crystal; symmetry; theory; remark; result; expt.
Bi2 Pb1 S4; Pnma; RPBE; it relaxed far from the starting structure; "length of lattice vector a 12.932 angstrom; b lattice parameter 4.104 angstrom; length of lattice vector c 15.217 angstrom"; a = 11.802, b = 4.076, c = 14.569 Å (diffraction, on the paper's own axes)
K1 S4 Si1 Yb1; P21; PBE0; in its own antiferromagnetic order; total magnetic moment per atom 0.00 μB/atom; -
Bi3O4Cl; C2/c; hybrid DFT (HSE06); -; average volume per atom 19.4 Å³/atom; volume = 18.66 Å³/atom (293 K, diffraction)
Bi1 I1 Se1; Pnma; RPBE; it relaxed far from the starting structure; "length of lattice vector a 11.530 angstrom; b lattice parameter 4.399 angstrom; length of lattice vector c 12.675 angstrom"; a = 8.697, b = 4.221, c = 10.574 Å (293 K, diffraction, on the paper's own axes)
Rb2Zn3(SeO3)4; P21/c; HSE06+D3; -; average volume per atom 17.0 Å³/atom; volume = 17.32 Å³/atom (293 K, diffraction)
galena (PbS); -; r2SCAN+rVV10; -; formation enthalpy -0.67 eV/atom; formation enthalpy = -100.4 kJ/mol (298 K)
rutile IrO2; -; BLYP; -; "length of lattice vector a 4.590 angstrom; length of lattice vector c 3.214 angstrom"; a = 4.49, c = 3.14 Å (rutile)
Eu1 Ge1 Li2 S4; I-42m; DFT (PBE); -; "length of lattice vector a 6.557 angstrom; length of lattice vector c 7.737 angstrom"; a = 6.545, c = 7.696 Å